DFT results

According to rigid-ion Morse (force field), BaZrO₃ (space group Imma, no. 74) has a cell volume per atom of 14.8 Å3/atom. Experimentally, BaZrO3 (Pm-3m) has a volume of 14.73 Å³/atom (diffraction).